Formula, Space group, System, Method, Result, expt.
CoInO4, P21/c, -, rMS-RPBEl, net spin moment 0.3 μB/atom, -
3R-S2W, R3m, "-2.4% strain along [1-100], no Poisson relaxation", HSE06+D3, "calculated direct band gap 2.639 eV; energy relative to the unstrained structure 9.161 meV/atom; uniaxial stress (+ tensile, − compressive) -6.922 GPa", "unstrained S2W (3R, R3m): smallest direct gap 2.06 eV (77 K, A exciton transition energy, exciton binding not added)"
Sc4PAsSb2, P2/m, -, BEEF-vdW, formation energy per atom -1.1 eV atom⁻¹, -
BrLaO, P4/nmm, P = 1 GPa, HSE06, calculated Eg 5.3 eV, "BrLaO (P4/nmm) at ambient pressure: optical gap 5.35 eV (powder, diffuse reflectance edge)"
B2ClBr5, Pm, at 2 GPa, r2SCAN+D3(BJ), calculated Eg 3.8 eV, -
GaNiSrZn, R3m, -, r²SCAN, calculated density 5.527 g/cm^3; average nearest-neighbour interatomic distance 2.609 angstrom; cell length a 4.221 angstrom; unit cell dimension c 16.44 angstrom; mean bond length between the Ni site and its 6 nearest neighbours 2.486 angstrom, -
CuIrNi, P3m1, fixed CoNiCu cell, PBEsol, minimum optical phonon frequency ω_min at the Γ point (imaginary modes negative) 119.8 cm-1, -
Ga3InS6, R3, -, HSE06, calculated Eg 1.4 eV, -